We ran CHGNet 0.3.0+D3(BJ) (machine-learned potential) on AlN3Sc2 (space group P-3m1) (uniaxial [0001] strain of -1.6%) and found that its volume is 10.1 Å³ per atom.
We ran HSE06 on Ge4SSeTe2 (space group Pm) (-1.6% biaxial strain parallel to (001)) and found that its theoretical smallest direct gap is 0.976 eV.
When NaO (space group P-62m) (-1.6% biaxial strain parallel to (11-20)) is calculated with PBE, the lowest optical phonon at the zone centre (negative if imaginary) is 147.2 cm⁻¹, the mean electronic relative permittivity is 2.477 and the long-wavelength refractive index (mean over directions) is 1.574.
When MnMo3N4 (space group P2/m) is calculated with LAK (remark: doubtful), the net magnetic moment is 0.34 μB per atom.
We ran PBEsol on ordered Ge0.5Si0.5S2 (space group I-4) and found that its shear modulus (Hill average) is 16.72 GPa, its Young's modulus (Hill average) is 40.75 GPa, its elastic constant C11 is 47.63 GPa, its elastic constant C12 is -2.39 GPa and its elastic constant C13 is 24.52 GPa.
When F2HNaZn (space group Pmmm) is calculated with LDA, the theoretical smallest direct gap is 4.202 eV.
When ordered In0.75Ga0.25P (space group P-43m) (-1.2% biaxial strain parallel to (111)) is calculated with HSE06@PBE, the theoretical band gap is 1.40 eV. When In0.75Ga0.25P (P63mc) is measured, the band gap is 1.6 eV (nanostructure, 10 K, photoluminescence assigned to band-to-band emission).
We ran PBE on GeO3Zn (space group R3c) (lattice parameters set to ZnSnO3 values) and found that its mean distance to the nearest neighbour is 1.924 Å and its mean distance from the Ge site to its 6 nearest neighbours is 2.101 Å.
When NTi (+1.5% biaxial strain parallel to (001)) is calculated with PBE+D3(BJ)-ATM, the lowest optical phonon at the zone centre (negative if imaginary) is 483.8 cm⁻¹.
We ran PBE on O5Ta2 (space group Pmm2) and found that its theoretical smallest direct gap is 2.711 eV. In the lab, O5Ta2 (Amm2) shows a band gap of 4.0 eV (powder, diffuse reflectance).
When a sheet of Ga2TeSe is calculated with PBE (remark: doubtful), the ionization potential is 5.22 eV.
When Ru2PtNi (space group P4mm) (+2.4% biaxial strain in the (001) plane) is calculated with MACE-MPA-0 (machine-learned potential), the energy relative to the unstrained cell is 16.02 meV/atom and the mean in-plane stress, positive in tension is 7.245 GPa.
When BaIPPb (space group Pmm2) (at a pressure of 1 GPa) is calculated with HSE06, the theoretical smallest direct gap is 1.231 eV.
We ran LAK on C2NbSiTi2 (space group P-6m2) and found that its theoretical band gap is 0.00 eV.
We ran PBEsol on CaZn2NSb (space group Pmmm) and found that its lattice constant a is 3.307 Å, its lattice constant b is 4.935 Å, its lattice constant c is 5.329 Å, its density is 5.854 g/cm³, its mean distance to the nearest neighbour is 2.326 Å and its shortest distance from Ca to its first shell of neighbours is 2.467 Å.
When Cd2O8SSe (space group Amm2) is calculated with PBEsol, the theoretical band gap is 2.25 eV.
We ran WC on CMoW (space group P3m1) (uniaxial [1-100] strain of -1.5%) and found that its density of states within about 0.2 eV of the Fermi level is 0.474 states/eV per atom, its mean Fermi velocity is 6.504 10⁵ m/s, its energy relative to the unstrained cell is 3.909 meV/atom and its uniaxial stress, positive in tension is -6.341 GPa.
We ran PBE on wurtzite AsGa (space group P6_3mc) (at a pressure of 1 GPa) and found that its lowest optical phonon at the zone centre (negative if imaginary) is 53.84 cm⁻¹.
We ran PBE on t-O2Zr (+1.5% biaxial strain parallel to (001)) and found that its strain normal to the (001) plane is -0.566 %.
We ran PET-OMat-S (machine-learned potential) on Ge4ScTa (space group F222) (uniaxial [100] strain of +1.6%) and found that its energy relative to the unstrained cell is 2.606 meV/atom and its uniaxial stress, positive in tension is 2.950 GPa.
We ran PBE on MgZn7O8 (space group Pm) (-0.5% uniaxial strain along [001]) and found that its mean electron effective mass is 0.18 electron masses.
When Ag2AuSn (space group P3m1) (+1% biaxial strain parallel to (0001)) is calculated with PBEsol, the strain normal to the (0001) plane is -1.291 %.
When Sr2HfSnO6 (space group P4/mcc) is calculated with rSCAN (remark: doubtful: it includes the strain energy of another functional's geometry), the formation energy is -3.16 eV per atom.
When fluorite CdF2 (space group Fm-3m) (on the lattice of CaF2) is calculated with HSE06@PBE, the theoretical band gap is 4.88 eV. In experiments on unstrained CdF2 (cubic fluorite, Fm-3m), the band gap is 8.0 eV.
When C4Ta2TiV5 (space group P3m1) is calculated with PBE, the volume is 12.1 Å³ per atom.
We ran r2SCAN on Li2CdPb (space group Fm-3m) (on the lattice of Li2CdSb) (remark: doubtful) and found that its mean Fermi velocity is 10.73 10⁵ m/s.
When Li2AgAl (space group F-43m) (on the lattice of Li2AgSn) is calculated with PET-OMat-S (machine-learned potential), the lowest optical phonon at the zone centre (negative if imaginary) is 121.1 cm⁻¹.
When ordered In0.75Ga0.25Te (space group I422) (+3% biaxial strain parallel to (110)) is calculated with MS2, the theoretical smallest direct gap is 0.442 eV.
We ran SevenNet-0 (machine-learned potential) on AlPt3 (space group Pm-3m) and found that its volume is 15.1 Å³ per atom.
We ran revPBE on YLuO3 (space group R-3c) (remark: doubtful: it includes the strain energy of another functional's geometry) and found that its formation energy is -3.37 eV per atom.
We ran PBE on In2O5Zn2 (space group P6_3/mmc) and found that its formation energy is -1.44 eV per atom.
When NaO6Pb2Y (space group P4/mmm) is calculated with SevenNet-l3i5 (machine-learned potential), the bulk modulus is 114 GPa.